According to RPA@r2SCAN, cubic TaMoNiAl (F4̄3m, No. 216) has a formation energy per atom of -0.14 eV atom⁻¹. According to DFT-r2SCAN, monoclinic Mg₂Zn₃CdSe₂Te₄ (C2, No. 5) has a volume per atom of 29.0 Å^3/atom. At the DFT-HSE06 level, orthorhombic WMoO₄ (Cmmm, No. 65) shows an electronic DOS in a window of about ±0.2 eV centered on the Fermi energy of 0.245 states/eV per atom. According to DFT-HSE06, rhombohedral Mg₂Hg₂S₃Se (R3m, No. 160) (-3% biaxial strain in the (11-20) plane) has a unit cell dimension a of 4.088 angstrom, a unit cell dimension c of 39.23 angstrom, a crystal density of 5.330 g/cm^3, a mean nearest-neighbour (NN) spacing of 2.476 angstrom, a shortest Mg–neighbor distance in the first coordination shell of 2.424 angstrom and a longest Mg bond length in the first coordination shell of 2.548 angstrom. According to rVV10, LuAlBr2Cl4 (P1) has a me* of 0.67 m₀. In the lab, unstrained Ga2Se3 (F-43m) shows a refractive index of 2.7 (Wemple-DiDomenico fit to the index from reflectance below the gap). In the lab, unstrained Ga2Se3 (phase not stated) shows an electronic permittivity of 8.9. According to DFT-PBEsol, Ga2Se3 (I41md) (-1.2% biaxial strain in the (001) plane) has a frequency of the lowest Γ-point optical mode (negative values denote imaginary frequencies) of 43.87 cm^-1, a mean high-frequency relative permittivity of 6.356, a static refractive index n(0) averaged over directions of 2.521 and a birefringence (ne − no) of -0.093. According to DFT-r2SCAN, tetragonal HfTiMoZn (P4mm, No. 99) has a formation energy per atom of -0.19 eV atom⁻¹. At the PET-OMAD-S (machine-learned potential) level, cubic HfRu₂Ge (Fm3̄m, No. 225) (remark: without LO-TO splitting) shows a highest optical phonon frequency at Γ of 233 cm^-1. At the DFT-HSE06 level, CdTa3B8 (P6/mmm) shows an electronic DOS in a window of about ±0.4 eV centered on the Fermi energy of 0.219 states/eV per atom. According to r2SCAN+SOC, tetragonal HgZn₄S₅ (I4̄, No. 82) has a hole effective mass mh* harmonically averaged over directions of 0.366 m₀. At the DFT (LDA) level, tetragonal Ba₂TaO₄ (I4/mmm, No. 139) shows a calculated Eg of 0.00 eV. At the r2SCAN+SOC level, monoclinic Cs₂Zn₂SnTe₄ (C2/m, No. 12) shows a hole effective mass mh* harmonically averaged over directions of 0.816 m₀.